Computed values

formula	symmetry	case	method	remark	result	measured
Cs<sub>2</sub>SrMnBr<sub>6</sub>	#164	neutral manganese self-interstitial, 30-atom cell	PBE0	-	calculated largest energy gap near the Fermi level 2.174 eV; calculated gap between the highest occupied and lowest unoccupied levels 1.715 eV; total spin magnetic moment of the cell 18 Bohr magnetons; maximum atom-resolved spin moment 4.564 Bohr magnetons	-
Cs<sub>4</sub>Fe<sub>2</sub>O<sub>5</sub>	#15	-	HSEsol	not the ground state	calculated largest energy gap near the Fermi level 2.793 eV; calculated gap between the highest occupied and lowest unoccupied levels 2.793 eV; maximum atom-resolved spin moment 3.849 Bohr magnetons	-
ordered Ge<sub>0.4375</sub>Si<sub>0.5625</sub>	#8	-	LDA	-	calculated largest energy gap near the Fermi level 0.411 eV; calculated gap between the highest occupied and lowest unoccupied levels 0.411 eV	-
NaLuRuH<sub>6</sub>	#216	neutral lutetium vacancy, 36-atom cell	HSE06	-	calculated largest energy gap near the Fermi level 1.367 eV; calculated gap between the highest occupied and lowest unoccupied levels 0.662 eV; total spin magnetic moment of the cell 3 Bohr magnetons; maximum atom-resolved spin moment 0.640 Bohr magnetons	-
ordered AlP<sub>0.5</sub>As<sub>0.5</sub>	#5	neutral phosphorus vacancy (site 1 of 3), 36-atom cell	mBJ	-	calculated largest energy gap near the Fermi level 0.968 eV; calculated gap between the highest occupied and lowest unoccupied levels 0.000 eV	-
ZrSiO4	I41/amd	-	LC-ωPBE	-	calculated largest energy gap near the Fermi level 12.25 eV; calculated gap between the highest occupied and lowest unoccupied levels 12.25 eV	band gap = 6.5 eV (body-centred tetragonal, approximate)
B<sub>4</sub>PAsSb<sub>2</sub>	#160	-	r²SCAN+D3(BJ)-ATM	-	calculated largest energy gap near the Fermi level 0.652 eV; calculated gap between the highest occupied and lowest unoccupied levels 0.652 eV	-
La4LuScO9	Cm	Se substituting for O (site 7 of 9), 1 in 18	HSE06	-	calculated largest energy gap near the Fermi level 4.135 eV; calculated gap between the highest occupied and lowest unoccupied levels 4.135 eV	-
CsNa<sub>2</sub>SbSe<sub>4</sub>	#121	-	LDA	-	calculated largest energy gap near the Fermi level 1.588 eV; calculated gap between the highest occupied and lowest unoccupied levels 1.588 eV	-
WZ InAs	-	tantalum on the indium site, 12.5% Ta	HISS	doubtful	calculated largest energy gap near the Fermi level 0.402 eV	InAs (wurtzite, P63mc): band gap = 0.48 eV (nanostructure, 10 K, polarized photocurrent spectroscopy)
In<sub>3</sub>Al<sub>3</sub>N<sub>5</sub>P	#8	germanium on the aluminum site (site 2 of 3), 1 in 9	HSE06	-	calculated largest energy gap near the Fermi level 0.325 eV; calculated gap between the highest occupied and lowest unoccupied levels 0.000 eV	-
ordered InP<sub>0.4</sub>As<sub>0.2</sub>Sb<sub>0.4</sub>	#119	tin on the indium site (next to 2 P and 2 Sb), 1 in 25	HSE06	-	calculated largest energy gap near the Fermi level 0.232 eV; calculated gap between the highest occupied and lowest unoccupied levels 0.000 eV	-